Computed values

GeIn2O7Si in Cm, -1% biaxial strain in the (001) plane; SevenNet-0 (machine-learned potential); strain energy: 1.297 meV atom⁻¹; average in-plane stress (tensile positive): -1.601 GPa
cinnabar HgTe in P3_121; SevenNet-0 (machine-learned potential); bulk modulus B_0: 23 GPa; vs experimental value: HgTe (F-43m): bulk modulus 42.3 GPa
Ga3Te4Y in I422; r2SCAN meta-GGA; density of states within about 0.2 eV of the Fermi energy: 0.329 states/eV per atom
CoCuFe2 in P2/m, +1.2% biaxial strain in the (001) plane; LDA (VWN); theoretical E_g: 0.00 eV
NbO8V2W in P2/m; revPBE; density of states within about 0.4 eV of the Fermi energy: 0.482 states/eV per atom; spin polarization near E_F: 74.36 %; largest on-site spin moment: 1.666 Bohr magnetons
AlMgO4Sc in R3m, at 4 GPa; PET-OMAD-S (machine-learned potential); mean atomic volume: 10.5 Å³/atom
CoCuRu2 in P-6m2; PET-OMat-S (machine-learned potential); heat of formation: 0.22 eV per atom
KNO3 phase IV in Pnma, +2% biaxial strain in the (001) plane; DFT-LDA; strain energy: 0.691 meV atom⁻¹; average in-plane stress (tensile positive): 0.695 GPa
MoS2Te2W in P-6m2; MACE-MPA-0+D3(BJ) (machine-learned potential); mean atomic volume: 20.8 Å³/atom
AlInO6Sc2 in R3; MACE-MPA-0 (machine-learned potential); bulk modulus B_0: 173 GPa
Bi2Te3 in R-3m, +1.5% biaxial strain in the (0001) plane, other dimensions held; GFN1-xTB (tight binding); strain energy: 5.255 meV atom⁻¹; average in-plane stress (tensile positive): 1.732 GPa
Co2GeSi in P21, +2% uniaxial strain along [100]; GGA-PBEsol; strain energy: 3.249 meV atom⁻¹; σ (uniaxial, tension positive): 4.571 GPa
AuSb2 in Fm-3m; MACE-MPA-0 (machine-learned potential); c11: 83.80 GPa; c12: 68.17 GPa; c44: -8.66 GPa
brookite TiO2 in Pbca; GGA-PBEsol; theoretical lowest direct bandgap: 2.342 eV; vs experimental value: band gap 3.2 eV (brookite, approximate)
Nb2ReS8Ta in P2/m; optB88-vdW; mean atomic volume: 19.5 Å³/atom
S5TeZn6 in Cm, +2% uniaxial strain along [100]; HSE06@PBE; theoretical lowest direct bandgap: 1.494 eV